Benchmark for C7H5N (C2/c)

### Volume
| source | value | notes |
|---|---|---|
| r2SCAN+rVV10 | 9.92 Å³/atom | calculated |
| expt. | 10.70 Å³/atom | 193 K, diffraction |